1. trigonal gallium aluminum phosphide (Ga5AlP6) (P3m1): WC calculated minimum direct band gap 1.403 eV
2. tetragonal palladium indium arsenide (Pd5InAs) (P4/mmm), +2% biaxial strain in the (001) plane: MACE-MPA-0 (machine-learned potential) E(ε) − E(0) 6.489 meV/atom, average in-plane normal stress (+ tensile, − compressive) 3.009 GPa
3. lutetium lanthanum telluride (LuLaTe6), nanosheet, +1.5% biaxial strain in its plane: PBE (remark: doubtful) work function Φ 5.1 eV
4. hexagonal cupric oxide (P6_3mc): PBEsol DOS within ~0.2 eV of EF 1.117 states/eV per atom, mean Fermi velocity ⟨vF⟩ 2.399 10⁵ m/s
5. monoclinic Ta3Nb3C4N2 (Pm), +3% uniaxial strain along [001]: PBE a-axis lattice constant 5.321 Å, unit-cell edge length b 2.950 Å, unit-cell edge length c 9.305 Å, crystallographic density Dx 10.21 g/cm^3, average nearest-neighbour interatomic distance 2.130 Å, smallest first-neighbour distance of niobium 2.067 Å
6. trigonal CrSSe (P3m1), -0.5% biaxial strain in the (0001) plane: rev-vdW-DF2 magnetization M 0.7 Bohr magnetons per atom
7. rhombohedral Ga2CS (R3m): SevenNet-l3i5+D3(BJ) (machine-learned potential) formation energy from the elements -0.1 eV atom⁻¹
8. monoclinic In5P3As2 (Cm): r2SCAN V/N 27 A^3/atom
9. trigonal Cd2AsCl (P3m1), -1.2% biaxial strain in the (0001) plane: PBE (remark: without LO-TO splitting) highest-frequency Γ mode without LO–TO splitting 214 cm⁻¹
10. orthorhombic InB2N3 (Fmm2): rVV10 hole conductivity effective mass (directional harmonic mean) 1.129 m_e
11. hexagonal tungsten mononitride (P6_3mc): rev-vdW-DF2 DOS within ~0.2 eV of EF 0.677 states/eV per atom, mean Fermi velocity ⟨vF⟩ 4.014 10⁵ m/s, Hill-averaged shear modulus GH 74.92 GPa, Young's modulus (Voigt–Reuss–Hill average) 207.9 GPa, single-crystal elastic constant C11 367.4 GPa, single-crystal elastic constant C12 247.3 GPa; vs experiment: WN (phase not stated): Young's modulus 390 GPa (single crystal)
12. tetragonal intermetallic CoCu2 (I4/mmm): PBE a-axis lattice constant 2.492 Å, unit-cell edge length c 11.24 Å, crystallographic density Dx 8.851 g/cm^3, average nearest-neighbour interatomic distance 2.492 Å
13. cubic strontium zirconium titanium oxide (Sr2ZrTiO6) (Fm-3m): HSEsol calculated band gap Eg 3.8 eV
14. SnSiGe2 (Cm), +2% uniaxial strain along [100], other dimensions held: PBE E(ε) − E(0) 3.578 meV/atom, uniaxial tensile stress (negative in compression) 2.120 GPa
15. BiSbSeTe2 (Imm2): PBE formation energy from the elements 0.0 eV atom⁻¹
16. hexagonal LaBr3 (P63/m): HSE06@PBE calculated minimum direct band gap 5.393 eV; vs experiment: band gap 5.9 eV
17. tetragonal calcium gold selenide (CaAu2Se4) (I4_1/a): LDA crystallographic density Dx 7.870 g/cm^3, average nearest-neighbour interatomic distance 2.525 Å, a-axis lattice constant 7.151 Å, unit-cell edge length c 12.38 Å, average nearest-neighbor distance at the 8-coordinate Ca site 2.984 Å
18. rutile tin dioxide (P4_2/mnm), -3% uniaxial strain along [001]: PBEsol calculated minimum direct band gap 1.125 eV; vs experiment: SnO2 (P42/mnm): band gap 3.6 eV (n-type)
19. Mo2Ni3P (P63/mmc): PBE formation energy from the elements -0.3 eV atom⁻¹
20. trigonal WMoSe2Te2 (P3m1), +0.75% biaxial strain in the (0001) plane: rVV10 E(ε) − E(0) 1.397 meV/atom, average in-plane normal stress (+ tensile, − compressive) 1.221 GPa
21. trigonal indium gallium nitride (InGaN2) (P3m1), -0.5% uniaxial strain along [0001]: PBEsol (remark: doubtful: the gap is so narrow that the bands may be inverted) CBM effective mass 0.05 m_e
22. calcite-type zinc carbonate: PBE V/N 10 A^3/atom; vs experiment: volume 9.39 Å³/atom (diffraction)
23. monoclinic Li3CuB4C4 (P2/m), +3% uniaxial strain along [001], other dimensions held: r2SCAN calculated band gap Eg 0.5 eV
24. tetragonal cesium cobalt zinc chloride (Cs6CoZnCl10) (I-42m), -1.6% uniaxial strain along [110]: PBEsol a-axis lattice constant 9.053 Å, unit-cell edge length c 14.40 Å, crystallographic density Dx 3.591 g/cm^3, average nearest-neighbour interatomic distance 2.764 Å, smallest first-neighbour distance of chlorine 2.219 Å, largest Cl–ligand distance in the first coordination shell 3.601 Å
25. NiPS3 (C2/m), -0.5% biaxial strain in the (001) plane: LDA V/N 17 A^3/atom
26. hexagonal sodium lithium oxide (NaLiO) (P6_3/mmc): PBE CBM effective mass 0.40 m_e
27. Y6V6P17 (Fmm2): PBE maximum local spin moment 1.690 μ_B
28. tetragonal platinum indium phosphide (Pt5InP) (P4/mmm), -0.75% biaxial strain in the (001) plane: MACE-MPA-0 (machine-learned potential) V/N 16 A^3/atom
29. trigonal manganese zinc oxide (MnZnO2) (P3m1), no spin: PBE DOS within ~0.4 eV of EF 0.764 states/eV per atom
30. cubic calcium vanadium oxide (Ca3VO4) (Pm-3m): r2SCAN Hill-averaged shear modulus GH 89.26 GPa, Young's modulus (Voigt–Reuss–Hill average) 217.9 GPa, maximum local spin moment 2.336 μ_B, νH 0.221, polycrystalline longitudinal sound velocity 8.061 km/s, polycrystalline transverse sound velocity 4.826 km/s
31. tetragonal cesium cadmium lead bromide (Cs2CdPbBr6) (P4/mmm), -1.5% biaxial strain in the (100) plane: PET-MAD-S 1.6 (machine-learned potential) E(ε) − E(0) 3.172 meV/atom, average in-plane normal stress (+ tensile, − compressive) -0.917 GPa
32. tetragonal rubidium sodium hydride (RbNaH2) (P4/mmm): r2SCAN formation energy from the elements -0.2 eV atom⁻¹